Simulation summary

SCAN+rVV10 predicts that the (1 1 0) surface of Ag9Cu [P4/m, No. 83] (18.0 Å film) has a work function of 4.2 eV.
HSE predicts that Pt_{Pd} in CaMgPd2Si2 [P-3m1, No. 164] (1 in 18) has a substitution energy of -0.6 eV.
DFT-LDA predicts that SrMgAu2Ga2 [P-3m1, No. 164] (remark: doubtful: it includes the strain energy of another functional's geometry) has a formation energy of -0.6 eV per atom.
GGA-PBEsol gives Sb_{Ca} in SrCaSn2O6 [Pmn2_1, No. 31] (1 in 4) a substitution energy of 5.8 eV.
r²SCAN predicts that α-diplatinum silicide has a lattice constant a of 3.942 Å and a lattice constant c of 5.965 Å. Experimentally, Pt2Si (I4/mmm) has a = 3.933, c = 5.91 Å.
r2SCAN+rVV10 gives the (010) surface of MgVO3 [Cmcm] (15.2 Å film) a surface energy of 1.0 J/m².
SCAN gives Ir5Pd [P-3m1, No. 164] a density of states within about 0.4 eV of the Fermi level of 0.897 states/eV per atom.
optB86b-vdW predicts that a sheet of LiTlCl4 [C2/m] (1 layer) (remark: doubtful: it includes the strain energy of another functional's geometry) has a formation energy of -1.2 eV per atom.
r²SCAN gives the (1 1 0) surface of Ca5Mg4Y [P4/mmm, No. 123] (8.2 Å film) a surface energy of 0.6 J/m².
r²SCAN predicts that the (100) surface of Hf4AlP [I422] (6.5 Å film) has a work function of 3.1 eV.
rev-vdW-DF2 gives TiSnS2Se2 [C2/m, No. 12] (remark: doubtful: it relaxed to a cell whose proportions differ from the given one's by over 8%) a density of states within about 0.4 eV of the Fermi level of 0.369 states/eV per atom.
GGA-PBEsol gives S_{Se} (site 1 of 2) in Ge5Se6 [C2/m, No. 12] (5.56% S) a lattice constant a of 6.625 Å, a lattice constant b of 11.49 Å, a lattice constant c of 6.655 Å, a mean distance from the doped site to its 5 nearest neighbours of 2.638 Å and a change in volume per atom of -0.483 %.
r²SCAN predicts that Sr substituting for Cs in Cs2Li2HfSe4 [C222] (1 in 8) has a net spin moment of the cell of 1 μB and a largest spin moment on one atom of 0.150 μB.
WC gives ScBiO3 [P-1, No. 2] a calculated widest gap near the Fermi level of 2.258 eV and a calculated gap between filled and empty levels of 2.258 eV.
PET-OMAD-S (machine-learned potential) predicts that the (1 0 0) surface of SrRh2Sn2 [I4/mmm, No. 139] (4.4 Å film) has a surface energy of 1.0 J/m².
r²SCAN predicts that neutral Va_{Cr} in Ta3CrAl2C2 [P3m1, No. 156] (32-atom cell) has a density of states within about 0.4 eV of the Fermi level of 0.358 states/eV per atom.